{"compound": "TiVTe4", "space_group": "P2/m", "system": "sheet, 1 layer", "method": "MACE-MPA-0 (machine-learned potential)", "remark": "doubtful: it includes the strain energy of another functional's geometry", "formation energy [eV/atom]": -0.5}
{"compound": "vacancy-ordered double perovskite Rb2TiCl6", "space_group": "Fm-3m", "system": "(111) surface, 11.8 Å film", "method": "HSEsol", "theoretical band gap [eV]": 3.5}
{"compound": "Mg2Zn3S3Se2", "space_group": "R3m", "system": "(11-20) slab, 7.9 Å thick film", "method": "PBEsol", "electron affinity [eV]": 3.5}
{"compound": "Cd2TeSe", "space_group": "C222", "system": "neutral Cd monovacancy (V_Cd), -3.6% equibiaxial strain in (110) ∥ cubic {100}, supercell size: 32 atoms", "method": "r²SCAN", "theoretical widest gap near the Fermi level [eV]": 1.045, "theoretical gap between filled and empty levels [eV]": 0.000}
{"compound": "Na5LiC6", "space_group": "Imm2", "method": "optB88-vdW", "remark": "doubtful", "hole mass (harmonic mean over directions) [m_e]": 2.354}
{"compound": "delta-Pd2Al3", "system": "(0001) slab, 20.9 Å thick film", "method": "LDA", "density of states within about 0.2 eV of the Fermi level [states/eV per atom]": 0.236}
{"compound": "Sn3SiGe4", "space_group": "Cm", "system": "Al dopant on a Sn site (Al_Sn) (site 1 of 3), 1 out of 12", "method": "PBE", "theoretical gap between filled and empty levels [eV]": 0.000}
{"compound": "CaLiAs", "space_group": "P-62m", "system": "(10-10) slab, 18.6 Å thick film", "method": "PBE", "electron affinity [eV]": 2.1}
{"compound": "wurtzite InN", "space_group": "P63mc", "system": "Ge dopant on a N site (Ge_N), 1 out of 18", "method": "PBE+D3", "theoretical gap between filled and empty levels [eV]": 0.000}
{"compound": "C15 Mg2La", "space_group": "Fd-3m", "method": "PBEsol", "density of states within about 0.4 eV of the Fermi level [states/eV per atom]": 0.999}
{"compound": "FeNiB2", "space_group": "Pmn21", "system": "(1 0 0) slab, 4.6 Å thick film", "method": "MACE-MPA-0 (machine-learned potential)", "surface energy [J/m2]": 2.5}
{"compound": "CuPt-ordered GaAlAs2", "method": "PBEsol+D3", "theoretical widest gap near the Fermi level [eV]": 0.691, "theoretical gap between filled and empty levels [eV]": 0.691}
{"compound": "Ba2S3", "space_group": "I41md", "method": "PBE", "lattice constant a [Å]": 6.098, "lattice constant c [Å]": 16.14, "expt.": "a = 6.112, c = 15.95 Å (experimental cell quoted from ICSD 70058)"}
{"compound": "InAlPSb", "space_group": "R3m", "system": "(11-20) surface, 6.4 Å film", "method": "PBEsol+D3(BJ)", "electron affinity [eV]": 4.6}
{"compound": "ZrTiO4", "space_group": "I-4m2", "system": "neutral O monovacancy (V_O) (next to 2 Ti and 1 Zr), -1% biaxial strain in the (001) plane, 30-atom supercell", "method": "PBE", "remark": "doubtful: the moment doesn't fit the electron count, so bands are partly filled on this k-mesh", "net spin moment of the cell [μB]": 1.111, "largest spin moment on one atom [μB]": 0.387}
{"compound": "BaNCSCl", "space_group": "P21/m", "system": "(0 1 0) slab, 9.1 Å thick film", "method": "HSE06@PBE", "theoretical smallest direct gap [eV]": 5.270}
{"compound": "CaCo2As2", "system": "(101) slab, ~7 Å thick, indexed on the ordered crystal's axes, outermost As replaced by Si", "method": "PBEsol", "work function [eV]": 4.6}
{"compound": "Hf4Nb2CN5", "space_group": "P-3m1", "method": "MACE-MPA-0 (machine-learned potential)", "formation energy [eV/atom]": -1.4}
{"compound": "CuTe", "system": "P dopant on a Te site (P_Te) in a sheet, 6.25% P doping", "method": "PBE", "height between the outermost atoms [Å]": 4.007, "mean distance from the doped site to its 4 nearest neighbours [Å]": 2.404, "change in area per atom [%]": -2.527}
{"compound": "Ge4Te3Se", "system": "Sb dopant on a Te site (Sb_Te) (site 2 of 2) in a sheet, 8.33% Sb doping", "method": "PBE", "remark": "doubtful", "net spin moment of the cell [μB]": 0.941}
{"compound": "SrCu2O3", "space_group": "Cmmm", "system": "neutral Sr monovacancy (V_Sr), 36-atom supercell", "method": "r²SCAN", "mean outward shift of the defect site's first shell of neighbours [Å]": 0.138, "largest shift of a host atom [Å]": 0.202}
{"compound": "ZnCdIn4O8", "space_group": "F-43m", "system": "neutral In monovacancy (V_In), 28-atom supercell, referenced to the pure elements", "method": "LDA", "remark": "doubtful: it includes the strain energy of another functional's geometry", "formation energy [eV]": 9.1}
{"compound": "Sc2AlN3", "space_group": "Immm", "system": "(0 0 1) slab, 18.5 Å thick film", "method": "PBEsol", "ionization energy [eV]": 3.4}
{"compound": "PtAg3", "space_group": "Pm-3m", "system": "(1 1 1) slab, 6.9 Å thick film", "method": "PW91", "remark": "doubtful: it includes the strain energy of another functional's geometry", "surface energy [J/m2]": 0.9}